[DFT (r2SCAN)] HfSe2 (P63/mmc) (remark: doubtful): density of states within about 0.2 eV of the Fermi level = 0.072 states/eV per atom
[DFT-LDA] KAgF2 (P-3m1, trigonal): energy of formation = -2.0 eV per atom
[vdW-DF-cx] Pt2Pd2GeSi3 (Pm, monoclinic), -1.6% biaxial strain in the (001) plane: density of states within about 0.2 eV of the Fermi level = 0.292 states/eV per atom
[DFT (PBEsol)] Ba2HfTe4 (I4/mmm, tetragonal), +2.4% biaxial strain in the (001) plane, other dimensions held (remark: doubtful): density of states within about 0.2 eV of the Fermi level = 0.105 states/eV per atom
[SevenNet-0 (machine-learned potential)] ordered W0.5Mo0.5O3 (P2_1/m, monoclinic): shear modulus (Hill average) = 79.47 GPa, Young's modulus (Hill average) = 203.7 GPa
[HSE06@PBE] ZnCdTe2 (P-4m2), at 4.5 GPa: calculated band gap = 1.9 eV
[GFN1-xTB (tight binding)] rocksalt InN (Fm-3m, cubic), at 3 GPa (remark: without LO-TO splitting): top optical phonon = 269 cm⁻¹ [lab value: InN (F-43m): highest zone-centre phonon 457 cm⁻¹ (film, Raman scattering)]
[DFT (PBEsol)] AgTaO3 (R-3c): volume = 12 Å³ per atom [lab value: AgTaO3 (R3c): volume 12.10 Å³/atom (diffraction)]
[DFT-LDA] ordered GeSe0.5Te0.5, 2D form, +6% biaxial strain in its plane: electron affinity = 4.2 eV
[DFT (PBE)] BiAlPAs (P3m1): density of states within about 0.4 eV of the Fermi level = 0.301 states/eV per atom
[PET-OMat-S (machine-learned potential)] Cu2AlGaO4 (Imm2, orthorhombic), +1% biaxial strain in the (001) plane, other dimensions held: energy relative to the unstrained cell = 3.033 meV/atom, mean in-plane stress, positive in tension = 4.321 GPa
[DFT-LDA] In5GaSe6, 2D form (remark: doubtful): ionization potential = 6.1 eV
[GW (G0W0 from PBE)] HfGeO4 (P-4m2, tetragonal): calculated band gap = 2.1 eV
[DFT (PBEsol)] BaAlSiH (P3m1, trigonal), +2% biaxial strain in the (10-10) plane: lattice constant c = 5.187 Å, density = 3.818 g/cm³, mean distance to the nearest neighbour = 2.148 Å, shortest distance from H to its first shell of neighbours = 1.756 Å, longest distance from H to its first shell of neighbours = 1.756 Å, strain normal to the (10-10) plane = -1.024 %
[WC] Cr2HfZrN4 (Cmmm, orthorhombic), -1.5% biaxial strain in the (001) plane: net moment = 0.7 μB per atom
[DFT (PBE)] SiC (P3m1, trigonal) (remark: without LO-TO splitting): top optical phonon = 888 cm⁻¹ [lab value: SiC (3-layer polytype, F-43m): highest zone-centre phonon 795 cm⁻¹ (Raman)]
[WC] ordered HgS0.6Se0.4 (R-3m, rhombohedral), on the lattice of Pb5S3Se2 (remark: doubtful): density of states within about 0.2 eV of the Fermi level = 0.409 states/eV per atom
[PBE+D3(BJ)] BAlN2 (P-4m2, tetragonal), -1% biaxial strain in the (001) plane: energy relative to the unstrained cell = 2.647 meV/atom, mean in-plane stress, positive in tension = -5.136 GPa
[DFT (PBE)] MgO (Fm-3m, cubic), at 10 GPa: mean electronic relative permittivity = 3.156, long-wavelength refractive index (mean over directions) = 1.777, birefringence (extraordinary less ordinary index) = 0.000 [lab value: MgO (Fm-3m) at ambient pressure: electronic permittivity 2.95 (square of refractive index), refractive index 1.74 (mean index)]
[PET-OMat-S (machine-learned potential)] Mg2GeSiP4 (I-4, tetragonal), at 10 GPa: volume = 18 Å³ per atom
[DFT (PBEsol)] Ga4PAs3 (Amm2), on the lattice of In4PAs3: bulk modulus = 20 GPa
[MACE-MPA-0 (machine-learned potential)] PbGe3O8 (Cmmm): lowest optical phonon at the zone centre (negative if imaginary) = 91.77 cm⁻¹
[DFT-LDA] L11 PtCu (R-3m), -1% uniaxial strain along [0001]: density of states within about 0.2 eV of the Fermi level = 0.402 states/eV per atom, mean Fermi velocity = 7.715 10⁵ m/s, energy relative to the unstrained cell = 1.372 meV/atom, uniaxial stress, positive in tension = -3.489 GPa
[DFT (PBE)] LiPS3 (C2/m, monoclinic): shortest distance from P to its first shell of neighbours = 1.997 Å, longest distance from P to its first shell of neighbours = 2.156 Å
[PBE+D3] InZnAs (F-43m): density of states within about 0.2 eV of the Fermi level = 0.321 states/eV per atom, mean Fermi velocity = 8.365 10⁵ m/s
[r2SCAN+SOC] rocksalt ScP (Fm-3m, cubic) (remark: without LO-TO splitting): top optical phonon = 301 cm⁻¹
[GLLB-SC] HfGeSi2O8 (Imm2, orthorhombic), -1% biaxial strain in the (001) plane: calculated smallest direct gap = 5.168 eV
[DFT (PBE)] ordered Hf0.5Zr0.5O2 (Pmmn, orthorhombic), at 4.5 GPa: calculated band gap = 4.2 eV
[DFT-LDA] ordered Ga0.5Al0.5N (Pm, monoclinic): volume = 11 Å³ per atom
[DFT (PBE)] LaErPAs (R3m, rhombohedral), +1% uniaxial strain along [0001]: lattice constant a = 4.187 Å, lattice constant c = 20.72 Å, density = 6.526 g/cm³, mean distance to the nearest neighbour = 2.928 Å, shortest distance from P to its first shell of neighbours = 2.893 Å, longest distance from P to its first shell of neighbours = 2.991 Å
[DFT (r2SCAN)] TiTaVSi6 (P2), -1% biaxial strain in the (100) plane: density of states within about 0.2 eV of the Fermi level = 0.271 states/eV per atom, energy relative to the unstrained cell = 4.155 meV/atom, mean in-plane stress, positive in tension = -4.889 GPa
[PBE+D3(BJ)] B2 MgLa, -1% biaxial strain in the (001) plane: calculated band gap = 0.0 eV [lab value: unstrained MgLa (Pm-3m): band gap 0 eV (a metal, no gap)]